eta′-Sn$_5$Cu$_6$; PBEsol; volume 17.4 Å³ per atom; vs measured: volume 17.78 Å³/atom (diffraction)